DFT results

SCAN+rVV10 predicts that half-Heusler TiPtGe (shear strain of +1.2% between the [001] and [110] directions) (remark: doubtful) has an effective mass of electrons of 0.57 m0.
DFT (r2SCAN) predicts that Hg3ZnTe4 [R3m] has a V/N of 34 Å³/atom.
DFT (PBEsol) gives cubic NaBa₂O₆Cl [#225] an effective mass of electrons of 0.51 m0.
hybrid DFT (HSE06) gives orthorhombic hafnium silicate (HfSiO₄) [#65] (under biaxial strain of -1.2% in the (010) plane) a largest Hf–ligand distance in the first coordination shell of 2.091 Å and an out-of-plane strain ε⊥ for the (010) orientation of 0.196 %.
DFT (r2SCAN) predicts that thortveitite-type In2Ge2O7 [C2/m] has an orientationally averaged effective hole mass (harmonic average) of 1.361 m0.
PET-OMat-S (machine-learned potential) gives Hf8NiCo3 [P4/mmm] a K0 of 126 GPa.
DFT (r2SCAN) predicts that B4P3As [Amm2] has an orientationally averaged effective hole mass (harmonic average) of 0.256 m0, a polycrystalline shear modulus in the Voigt-Reuss-Hill approximation of 164.0 GPa, an isotropic Young's modulus in the Voigt–Reuss–Hill (VRH) scheme of 368.5 GPa, a Poisson's ratio (Voigt–Reuss–Hill average) of 0.123 and a Vickers hardness HV from an empirical formula of 24.77 GPa.
DFT (PBEsol) gives rhombohedral Sn₈Si₇C [#160] (at 2 gigapascals) a V/N of 25 Å³/atom.
B3PW91 predicts that BaAl2O4 [P6322] (-1.2% uniaxial strain along [0001]) has a computed Eg (direct) of 6.113 eV. Experiment gives BaAl2O4 (P63) an optical gap of 6.5 eV (roughly, at 10 K, by ultraviolet excitation spectroscopy, on a powder).
hybrid DFT (HSE06) gives cubic MgHfPtZn [#216] an average DOS within approximately ±0.4 eV of the Fermi level of 0.317 states/eV per atom.
DFT (r2SCAN) gives monoclinic La₃Ru₂Al₃ [#12] a V/N of 24 Å³/atom.
DFT (r2SCAN) gives orthorhombic Ru₂AgCu₃ [#38] a V/N of 13 Å³/atom.
MACE-MPA-0 (machine-learned potential) predicts that orthorhombic NiAu₂ [#65] (Cmmm atomic arrangement) has a V/N of 16 Å³/atom.
r²SCAN+SOC predicts that Ni3Cd [I4/mmm] has an average DOS within approximately ±0.2 eV of the Fermi level of 0.991 states/eV per atom, a largest on-site spin moment of 0.672 Bohr magnetons and a largest absolute orbital contribution to an atom's magnetic moment of 0.068 Bohr magnetons.
MACE-MPA-0 (machine-learned potential) predicts that rhombohedral Ga₂O₆BrCl [#160] (remark: doubtful: it relaxed to a cell whose proportions differ from the given one's by over 8%) has a V/N of 19 Å³/atom.
DFT (PBEsol) gives orthorhombic Mn₃Co₅ [#25] a theoretical density of 9.551 g cm⁻³, an average distance from each atom to its closest neighbor of 2.380 Å, a lattice constant a of 2.420 Å, a unit-cell parameter b of 7.766 Å, a cell parameter along the c axis of 4.251 Å and a mean distance d_avg of the 12 nearest atoms from the Mn site of 2.414 Å.
DFT (r2SCAN) predicts that Ti4Ru3Cu [C2/m] has an average DOS within approximately ±0.4 eV of the Fermi level of 0.559 states/eV per atom and a configurational energy (Pmmm ordering taken as zero) of -0.610 meV/atom.
DFT (LDA) predicts that hexagonal CoAl₃ [#194] (uniaxial [0001] strain of +2.25%, laterally clamped) has an average DOS within approximately ±0.2 eV of the Fermi level of 0.214 states/eV per atom, a ΔE vs. the undeformed cell of 6.255 meV/atom and a stress along the uniaxial loading direction (positive for tension) of 6.405 GPa.
DFT (PBEsol) gives orthorhombic ZrSc₂Ti₃Sn₃ [#38] a V/N of 21 Å³/atom.
SCAN gives tetragonal MgNi₂Al [#123] an average DOS within approximately ±0.2 eV of the Fermi level of 0.495 states/eV per atom and an average Fermi velocity of 4.933 10⁵ m/s.
hybrid DFT (HSE06) gives BaPdO3 [P63mc] (on the lattice of CaPdO3) a computed VBM–CBM gap of 3.3 eV.
EAM (force field) gives tetragonal TiMoCo₆ [#123] (P4/mmm site ordering, fraction of unlike pairs = 33%) a V/N of 12 Å³/atom.
DFT (PBEsol) gives tetragonal Hf₂NbGe₂ [#127] an average DOS within approximately ±0.2 eV of the Fermi level of 0.457 states/eV per atom.
DFT (r2SCAN) predicts that orthorhombic Sr₃SiH₂ [#63] has an orientationally averaged effective hole mass (harmonic average) of 0.886 m0.